First-principles data

PBEsol gives NaCl-type LaSb (-3% biaxial strain in the (001) plane) a c-axis resistivity scaling figure of merit (ρ_0λ) of 82.99 10⁻¹⁶ Ω m², a strain energy per atom of 32.54 meV per atom and an average in-plane normal stress (+ tensile, − compressive) of -5.613 GPa.
When SiO2 (P3221) is measured, the volume is 12.55 Å³/atom (diffraction). PBEsol predicts that β-cristobalite SiO₂ (I-42d) has an average volume per atom of 15 Å³ per atom.
PBEsol gives GaAl2P3 (I-4m2) (+0.8% uniaxial strain along [001]) a lattice parameter a of 3.854 angstrom, a length of lattice vector c of 16.49 angstrom, a volumetric mass density of 2.938 g/cm^3, a mean nearest-neighbour (NN) spacing of 2.366 angstrom, a shortest Al nearest-neighbour distance of 2.367 angstrom and a distance from Al to its farthest first-shell neighbor of 2.370 angstrom.
LDA predicts that LiNiBC (P4/nmm) has an average volume per atom of 10 Å³ per atom.
When unstrained ZnSe (F-43m) is measured, the volume is 22.55 Å³/atom (diffraction). Stillinger-Weber (force field) predicts that zincblende ZnSe (-2% biaxial strain in the (111) plane) has an average volume per atom of 22 Å³ per atom.
When AlAs (F-43m) is measured, the shear modulus is 42.4 GPa, the Young's modulus is 116 GPa, the C11 is 119.9 GPa (zincblende), the C12 is 57 GPa, the C44 is 59 GPa and the Poisson's ratio is 0.3 (zincblende). PBEsol predicts that B3 AlAs has a G_H of 39.41 GPa, an isotropic Young's modulus in the Voigt–Reuss–Hill (VRH) scheme of 100.1 GPa, a second-order elastic constant C11 of 107.8 GPa, a second-order elastic constant C12 of 54.60 GPa, a second-order elastic constant C44 of 51.27 GPa and a Poisson's ratio (Voigt–Reuss–Hill average) of 0.270.
PET-OMAD-S (machine-learned potential) predicts that Zn₃In₂ (R-3m) has a bulk modulus K of 51 GPa.
PET-OMat-S (machine-learned potential) gives ordered Nb₀.₅Ta₀.₅Mo (Cmmm) (remark: without LO-TO splitting) a highest optical phonon frequency at Γ of 224 cm-1.
PBEsol predicts that ScGaAlN₃ (P3m1) (remark: without LO-TO splitting) has a highest optical phonon frequency at Γ of 704 cm-1.
When unstrained SiC (6-layer polytype, P63mc) is measured, the volume is 10.36 Å³/atom (diffraction). MEAM (force field) gives moissanite-6H (SiC) (+0.8% uniaxial strain along [0001]) an average volume per atom of 10 Å³ per atom.
Experiment gives MgH2 (P42/mnm) at ambient pressure a volume of 10.27 Å³/atom (diffraction). PW91 gives α-MgH₂ (P4₂/mnm) (at 7.5 GPa) an average volume per atom of 9 Å³ per atom.
SCAN gives KMgCl₃ (Pm-3m) a frequency of the lowest Γ-point optical mode (negative values denote imaginary frequencies) of 48.26 cm-1.